| Crystal | Space group | Case | measured | Theory | Remark | Result |
|---|---|---|---|---|---|---|
| LaCrC2 | Amm2 | spin spiral with a rotation angle of 120° | - | PBEsol | - | cell volume per atom 14.0 Å3/atom |
| YCo2NiGa4 | R-3m | - | - | MACE-MPA-0 (machine-learned potential) | without LO-TO splitting | highest Γ-point phonon frequency 221 1/cm |
| ScInGaCoO6 | R3 | - | - | LDA | doubtful | electron band mass 2.54 m_e |
| CH7N7O4 | Pc | - | volume 9.59 Å³/atom (293 K, diffraction) | PET-OMAD-S+D3(BJ) (machine-learned potential) | - | cell volume per atom 8.9 Å3/atom |
| Pb3O4 | Pbam | pressure: 3 GPa | - | HISS | - | electron band mass 0.47 m_e |
| MgAu2SiS2TeSe | Cc | - | - | HSE06 | - | computed bandgap 0.00 eV |
| Mn3ZnC2 | P6_3/mmc | nonmagnetic calculation | - | LDA | - | electronic density of states near the Fermi level (within about 0.4 eV) 1.162 states/eV per atom |
| HfTa3Zn8 | P3m1 | - | - | MACE-MPA-0 (machine-learned potential) | - | cell volume per atom 15.2 Å3/atom |